Computed values

optB86b-vdW predicts that InRh<sub>2</sub>Mn [P4/mmm, tetragonal] (+1% biaxial strain in the (001) plane) has an average volume per atom of 15 A^3/atom.
Measurements on unstrained NbC (Fm-3m) find a volume of 11.16 Å³/atom (diffraction). BEEF-vdW gives niobium(IV) carbide (NbC) [P-6m2, hexagonal] (+1.6% uniaxial strain along [0001]) an average volume per atom of 12 A^3/atom.
r2SCAN meta-GGA predicts that AgPt<sub>2</sub>Ru<sub>3</sub> [Cm, monoclinic] (+1% biaxial strain in the (001) plane) has an average volume per atom of 15 A^3/atom.
WC predicts that lutetium trifluoride (LuF<sub>3</sub>) [Pm-3m, cubic] (+2.4% uniaxial strain along [001]) has an average volume per atom of 20 A^3/atom.
EAM (force field) predicts that PtCo<sub>7</sub> [Fm-3m, cubic] (+1% biaxial strain in the (001) plane) has an average volume per atom of 12 A^3/atom.
r2SCAN meta-GGA gives Ga<sub>4</sub>In<sub>3</sub>P<sub>6</sub>As [R3m, rhombohedral] an average volume per atom of 23 A^3/atom.
Experiment gives MoGe2 (Pnma) a volume of 15.65 Å³/atom (diffraction). MS-PBEl gives molybdenum digermanide (MoGe<sub>2</sub>) [P6<sub>2</sub>22, hexagonal] an average volume per atom of 15 A^3/atom.
MACE-MPA-0 (machine-learned potential) predicts that Cd<sub>2</sub>Zn<sub>4</sub>NiRe [P4/mmm, tetragonal] has an average volume per atom of 15 A^3/atom.
r2SCAN meta-GGA gives Zn<sub>2</sub>PbSe<sub>2</sub>Te [P3m1, trigonal] an average volume per atom of 29 A^3/atom.
SOGGA predicts that Ti3NbC2N2 [R-3m] (at 12 GPa) has an average volume per atom of 9 A^3/atom.
r2SCAN meta-GGA predicts that Na2SrMnP2O8 [P-3m1] has an average volume per atom of 12 A^3/atom.
DFT (PBEsol) gives TiNb6In [Amm2] an average volume per atom of 18 A^3/atom.
HISS predicts that TlNiS [C2/m, monoclinic] (remark: doubtful: it relaxed to a cell whose proportions differ from the given one's by over 8%) has an average volume per atom of 22 A^3/atom.
When BiTe (P-3m1) is measured, the volume is 33.94 Å³/atom (diffraction). r2SCAN meta-GGA predicts that bismuth monotelluride (BiTe) [P6<sub>3</sub>/mmc, hexagonal] has an average volume per atom of 41 A^3/atom.
r2SCAN meta-GGA predicts that NaGeBiTe3 [P3m1] (-1% uniaxial strain along [0001]) has an average volume per atom of 31 A^3/atom.
PET-MAD-S 1.6 (machine-learned potential) gives double perovskite NbLaCa<sub>2</sub>O<sub>6</sub> (+0.5% uniaxial strain along [001]) an average volume per atom of 14 A^3/atom.
rev-vdW-DF2 gives HoSCl [Pmmn, orthorhombic] an average volume per atom of 26 A^3/atom.
BEEF-vdW predicts that Sr2RuCuZn6 [C2/m] (+3% biaxial strain in the (001) plane) has an average volume per atom of 23 A^3/atom.
DFT (PBEsol) predicts that SnCdTeSe [P4/mmm] (at 1 GPa) has an average volume per atom of 26 A^3/atom.
r2SCAN+D3(BJ) gives Pd<sub>3</sub>Sb<sub>2</sub>S<sub>8</sub> [P-3m1, trigonal] an average volume per atom of 25 A^3/atom.
MACE-MPA-0 (machine-learned potential) predicts that SrMg4Ge3 [P4/mmm] has an average volume per atom of 23 A^3/atom.
PET-OMAD-S (machine-learned potential) gives Pt<sub>7</sub>Y [Fm-3m, cubic] an average volume per atom of 16 A^3/atom.
When AlAg (R-3m) is measured, the volume is 17.18 Å³/atom (diffraction). TPSS predicts that AlAg [Pm-3m, cubic] has an average volume per atom of 17 A^3/atom.
r2SCAN meta-GGA predicts that SnGe9Si2 [P-4m2] has an average volume per atom of 23 A^3/atom.
MACE-MPA-0 (machine-learned potential) gives Cu<sub>2</sub>Ni<sub>5</sub>Ru [P-6m2, hexagonal] (at 2.5 GPa) an average volume per atom of 12 A^3/atom.
DFT (PBEsol) gives NbTl<sub>2</sub>CsTe<sub>4</sub> [I-42m, tetragonal] an average volume per atom of 38 A^3/atom.
r2SCAN+D3(BJ) predicts that ZrHfSeO<sub>5</sub> [Pm, monoclinic] (-1% uniaxial strain along [010]) has an average volume per atom of 13 A^3/atom.
As measured, C2H6Cd (P21/c) has a volume of 11.16 Å³/atom (150 K, diffraction). rVV10 predicts that C<sub>2</sub>H<sub>6</sub>Cd [P2<sub>1</sub>/c, monoclinic] has an average volume per atom of 10 A^3/atom.
PET-OMat-S (machine-learned potential) predicts that B5P2NSb2 [R3m] has an average volume per atom of 13 A^3/atom.
r2SCAN meta-GGA predicts that Sr6TaO8 [Fm-3m] (-3% biaxial strain in the (001) plane) has an average volume per atom of 17 A^3/atom.
Experimentally, C2H3N (P21/c) at ambient pressure has a volume of 9.72 Å³/atom (293 K, diffraction). rVV10 gives methyl cyanide (C<sub>2</sub>H<sub>3</sub>N) [P2<sub>1</sub>/c, monoclinic] (at 3 GPa) an average volume per atom of 8 A^3/atom.
r2SCAN+rVV10+SOC gives Ag<sub>6</sub>AuZnSc<sub>4</sub> [I4mm, tetragonal] an average volume per atom of 18 A^3/atom.